As measured, unstrained Bi2O3 (P-421c) has a volume of 16.88 Å³/atom (diffraction). Within PET-MAD-S 1.6 (machine-learned potential), Bi<sub>2</sub>O<sub>3</sub> (Fdd2) (+2% isotropic strain within the (010) plane) is found to have a volume of 17.9 Å³ per atom.
ScAl<sub>2</sub>B<sub>2</sub>N<sub>5</sub> (R3m) was studied in GGA-PBEsol, where its volume equals 9.3 Å³ per atom.
InGaAsSb (Pm) was studied in GGA-PBE, where its volume equals 29.9 Å³ per atom.
Within PBE+U, FeZr<sub>2</sub>O<sub>5</sub> (Cmcm) is found to have a volume of 14.1 Å³ per atom.
Within GGA-PBEsol, GaSc<sub>5</sub>N<sub>6</sub> (Amm2) is found to have a volume of 12.8 Å³ per atom.
cubic Laves phase LaAl<sub>2</sub> (under an applied pressure of 3 GPa) was studied in r²SCAN, where its volume equals 21.5 Å³ per atom.
Within r²SCAN, B2 MgSc (Pm-3m) is found to have a volume of 23.3 Å³ per atom.
PbHgTe2 (R-3m) (at 3 GPa) was studied in vdW-DF-cx, where its volume equals 29.2 Å³ per atom.